Computed values

trigonal Mn$_{2}$FeNi$_{9}$ (space group P$\bar{3}$m1) by PBEsol+SOC -> magnetic moment 1.22 μB per atom
cubic RbKO (space group F$\bar{4}$3m) by PBEsol (remark: without LO-TO splitting) -> ω$_{max}$(Γ) 189 cm⁻¹
monoclinic HfZrO$_{4}$ (HZO) (space group Pc), -1% (001) biaxial strain by PBEsol -> static relative permittivity 23.2; vs observed: Hf0.5Zr0.5O2 (alloy, mixed orthorhombic/tetragonal): static permittivity = 36 (298 K, 10 nm ALD film, oxygen-rich (10 s ozone dose), 1 kHz, zero bias, small-signal capacitance)
rhombohedral CrB$_{3}$ (space group R$\bar{3}$m) by PBEsol -> heat of formation -0.29 eV atom⁻¹
monoclinic GeSiS$_{2}$Se$_{2}$ (space group C2) by PBEsol -> heat of formation -0.41 eV atom⁻¹
PdCu4Sb (space group F-43m), +1.12% shear strain between [001] and [110] by HSE06 -> N(E) within ~0.2 eV of E$_{F}$ 0.349 states/eV per atom, elastic strain energy 0.270 meV atom⁻¹, shear component of the stress tensor 0.548 GPa
monoclinic Ba$_{2}$MgCdAu$_{4}$Zn$_{4}$ (space group C2/m), in the unit cell of Ba$_{2}$MgInAu$_{4}$Zn$_{4}$ by PET-OMat-S (machine-learned potential) -> lowest Γ-point phonon frequency excluding acoustic modes (imaginary reported as negative) 40.77 cm⁻¹
magnesium metasilicate ilmenite, uniaxial [1$\bar{1}$00] strain of -0.75% by r2SCAN -> lowest Γ-point phonon frequency excluding acoustic modes (imaginary reported as negative) 290.6 cm⁻¹, orientationally averaged electronic relative permittivity ε$_{r}$,∞ 2.993, zero-frequency electronic refractive index (directional average) 1.730; vs observed: unstrained MgSiO3 (Pbca): electronic permittivity = 2.69 (along b, 60 K, polarised infrared reflectance); unstrained MgSiO3 (phase not stated): refractive index = 1.65 (at 589 nm)
rhombohedral FeIr$_{4}$ (space group R$\bar{3}$m) by r2SCAN (remark: without LO-TO splitting) -> ω$_{max}$(Γ) 281 cm⁻¹
orthorhombic Cu$_{2}$GeS$_{3}$ (copper germanium sulfide) (space group Imm2), uniaxial [010] strain of -2.25% by HSE06 (remark: doubtful) -> calculated lowest direct band-gap energy E$_{dir}$ 0.749 eV; vs observed: unstrained Cu2GeS3 (Cc): band gap = 1.65 eV (powder, 295 K, quantum-efficiency edge)
orthorhombic Ti$_{2}$AgAl$_{3}$ (space group Cmmm), +0.75% (010) biaxial strain by r2SCAN (remark: without LO-TO splitting) -> ω$_{max}$(Γ) 333 cm⁻¹
tetragonal Ta$_{2}$Cu (space group I4/mcm) by r2SCAN -> ρ(300 K) 40.0 μΩ cm